2H delafossite AgCoO2 / HSE06 / electronic permittivity: 7.15 / refractive index: 2.67 / birefringence: 0.205 / reflectance below the gap: 0.207 / electronic polarisability: 7.00 Å³ per formula unit
FeCr2TiO6 (P1) / HSE06 / electronic permittivity: 5.39 / refractive index: 2.32 / birefringence: 0.061 / reflectance below the gap: 0.158 / electronic polarisability: 14.4 Å³ per formula unit
LiScP2O7 (P21) / HSE06 / electronic permittivity: 2.57 / refractive index: 1.60 / birefringence: 0.031 / reflectance below the gap: 0.053 / electronic polarisability: 11.3 Å³ per formula unit
LiFeGe2O6 (C2/c, No. 15) / r2SCAN+U and HSE06 / electronic permittivity: 3.63 / ionic permittivity: 6.91 / refractive index: 1.91 / birefringence: 0.044 / reflectance below the gap: 0.097 / electronic polarisability: 12.2 Å³ per formula unit
CuHPO4 (R-3, No. 148) / HSE06 / electronic permittivity: 2.59 / refractive index: 1.61 / birefringence: 0.026 / reflectance below the gap: 0.054 / electronic polarisability: 6.81 Å³ per formula unit
Sr3Fe2O5Br2 (I4/mmm, No. 139) / r2SCAN+U+rVV10 and HSE06 / electronic permittivity: 4.23 / ionic permittivity: 12.1 / refractive index: 2.06 / birefringence: 0.071 / reflectance below the gap: 0.119 / electronic polarisability: 24.5 Å³ per formula unit
Rb2PtH4 (P4_2/mnm, No. 136) / HSE06 / electronic permittivity: 2.66 / refractive index: 1.63 / birefringence: 0.023 / reflectance below the gap: 0.058 / electronic polarisability: 12.3 Å³ per formula unit
Mg2Ge2As3P (C2, No. 5) / HSE06 / electronic permittivity: 9.10 / refractive index: 3.02 / birefringence: 0.116 / reflectance below the gap: 0.252 / electronic polarisability: 33.4 Å³ per formula unit
GaS (P-6m2, No. 187) / HSE06 / electronic permittivity: 5.73 / refractive index: 2.39 / birefringence: 0.322 / reflectance below the gap: 0.169 / electronic polarisability: 6.30 Å³ per formula unit; vs experimental value: GaS (P63/mmc): refractive index = 2.715 (at 633 nm); GaS (beta, hexagonal layered, P63/mmc): electronic permittivity = 6.54 (single crystal, in the basal plane, 300 K, refractive index dispersion from transmission and reflection)
TlYSe2 (R-3m, No. 166) / HSE06 / electronic permittivity: 7.14 / refractive index: 2.67 / birefringence: 0.143 / reflectance below the gap: 0.207 / electronic polarisability: 18.3 Å³ per formula unit
GaWMoO6 (Pc, No. 7) / HSE06 / electronic permittivity: 6.15 / refractive index: 2.48 / birefringence: 0.128 / reflectance below the gap: 0.181 / electronic polarisability: 14.9 Å³ per formula unit
La(H2PO2)3·H2O (P-1, No. 2) / HSE06 / electronic permittivity: 2.60 / refractive index: 1.61 / birefringence: 0.031 / reflectance below the gap: 0.055 / electronic polarisability: 18.0 Å³ per formula unit
Na3Th(PO4)(P2O7) (P-1) / HSE06 / electronic permittivity: 2.65 / refractive index: 1.63 / birefringence: 0.024 / reflectance below the gap: 0.057 / electronic polarisability: 19.2 Å³ per formula unit
BaCo2F6 (P-31m, No. 162) / r2SCAN+U and HSE06 / electronic permittivity: 2.17 / ionic permittivity: 5.27 / refractive index: 1.47 / birefringence: 0.016 / reflectance below the gap: 0.037 / electronic polarisability: 9.49 Å³ per formula unit
ZnAlON (Pmc2_1, No. 26) / HSE06 / electronic permittivity: 3.97 / refractive index: 1.99 / birefringence: 0.018 / reflectance below the gap: 0.110 / electronic polarisability: 5.27 Å³ per formula unit
CrOF3 (P4_1, No. 76) / HSE06 / electronic permittivity: 2.81 / refractive index: 1.67 / birefringence: 0.021 / reflectance below the gap: 0.064 / electronic polarisability: 5.28 Å³ per formula unit
Tb2Co(SO4)2(TeO3)2 (P-1, No. 2) / HSE06 / electronic permittivity: 3.18 / refractive index: 1.78 / birefringence: 0.101 / reflectance below the gap: 0.079 / electronic polarisability: 28.9 Å³ per formula unit
wurtz-stannite Li2CdSnS4 / HSE06 / electronic permittivity: 4.42 / refractive index: 2.10 / birefringence: 0.090 / reflectance below the gap: 0.126 / electronic polarisability: 23.2 Å³ per formula unit
C9H17NO6 (P2_1, No. 4) / HSE06 / electronic permittivity: 2.44 / refractive index: 1.56 / birefringence: 0.076 / reflectance below the gap: 0.048 / electronic polarisability: 19.6 Å³ per formula unit
NbSbF10 (P-1, No. 2) / r2SCAN and r2SCAN+rVV10 / electronic permittivity: 2.16 / ionic permittivity: 3.39 / refractive index: 1.47 / birefringence: 0.017 / reflectance below the gap: 0.036 / electronic polarisability: 11.4 Å³ per formula unit
KDyP4O12 (C2/c, No. 15) / HSE06 / electronic permittivity: 2.54 / refractive index: 1.59 / birefringence: 0.008 / reflectance below the gap: 0.052 / electronic polarisability: 18.9 Å³ per formula unit
zircon-type HoPO4 / r2SCAN / electronic permittivity: 3.12 / ionic permittivity: 5.32 / refractive index: 1.77 / birefringence: 0.097 / reflectance below the gap: 0.077 / electronic polarisability: 6.98 Å³ per formula unit
Rb3CeF6 (Fm-3m) / r2SCAN+U and PBEsol+U (remark: has imaginary modes) / electronic permittivity: 2.05 / refractive index: 1.43 / birefringence: 0.000 / reflectance below the gap: 0.031 / electronic polarisability: 14.6 Å³ per formula unit / highest polar longitudinal frequency: 441 cm-1
Ti2Pd2GaSb (I-42d, No. 122) / r2SCAN / electronic permittivity: 21.9 / ionic permittivity: 5.35 / refractive index: 4.68 / birefringence: 0.009 / reflectance below the gap: 0.420 / electronic polarisability: 23.2 Å³ per formula unit